First-principles data

When a two-dimensional structure of ordered In0.75Ga0.25Se (+2% biaxial strain in its plane) is calculated with PBEsol, the mean nearest-neighbor separation is 2.562 Å, the height difference Δz between the highest and lowest atoms is 5.303 Å, the minimum first-shell distance around In is 2.628 Å and the longest center-to-vertex distance in the In coordination polyhedron is 2.761 Å.

When ordered Zn0.25Cd0.75O (P-43m, #215) (-0.5% biaxial strain in the (001) plane) is calculated with HSE06+D3(BJ)-ATM, the calculated lowest direct band-gap energy E_dir is 1.199 eV. As measured, unstrained Zn0.25Cd0.75O (alloy, Fm-3m) has an optical gap of 2.8 eV.

When titanium nickel silicide (Ti3NiSi4) (Pmc21, #26) (-1% biaxial strain in the (001) plane) is calculated with PET-MAD-S 1.6 (machine-learned potential), the E(ε) − E(0) is 2.081 meV atom⁻¹ and the avg. in-plane stress (+ = tension) is -2.368 GPa.

We ran r²SCAN+rVV10 on Ga2NP (P3m1, #156) and found that its calculated band gap Eg is 0.00 eV.

We ran MACE-MPA-0 (machine-learned potential) on ordered Mg0.25Cd0.25Zn0.5Te (P-4m2, #115) and found that its Hill-averaged shear modulus GH is 15.14 GPa, its modulus of elasticity (Hill average) is 40.23 GPa, its c11 is 64.30 GPa, its c12 is 18.25 GPa, its c13 is 33.53 GPa and its c33 is 53.85 GPa.

We ran r2SCAN on titanium aluminum nitride (Ti2AlN3) (C2/m, #12) and found that its enthalpy of formation is -1.68 eV atom⁻¹.

We ran PBE on PbHg3Se2Te2 (Pm, #6) and found that its ⟨dNN⟩ (Hg site, 4-fold coordination) is 2.819 Å.

We ran r2SCAN on Ag3Bi2SbSe6 (P-3m1, #164) (+1.2% shear strain between [1-100] and [0001]) and found that its calculated band gap Eg is 0.20 eV.